DFT results

formula & symmetry & system & functional & remark & result & experiment \\
\hline
InO6Sc3 & R3 & +1% biaxial strain in the (0001) plane & PBE & - & strain energy 2.350 meV atom⁻¹; average of the two in-plane principal stresses (tension taken as positive) 3.273 GPa & - \\
niobium phosphide & I4_1md & +0.5% biaxial strain in the (001) plane & PET-OMat-S (machine-learned potential) & without LO-TO splitting & highest-frequency Γ mode without LO–TO splitting 363 cm-1 & unstrained NbP (I41md): highest zone-centre phonon 391 cm⁻¹ (single crystal, Raman at room temperature) \\
Al2GaN3 & Immm & - & SevenNet-l3i5 (machine-learned potential) & - & volume per atom 9 Å3/atom & - \\
rutile tin dioxide & - & +1.2% biaxial strain in the (110) plane & SevenNet-l3i5 (machine-learned potential) & - & strain energy 4.941 meV atom⁻¹; average of the two in-plane principal stresses (tension taken as positive) 5.101 GPa & - \\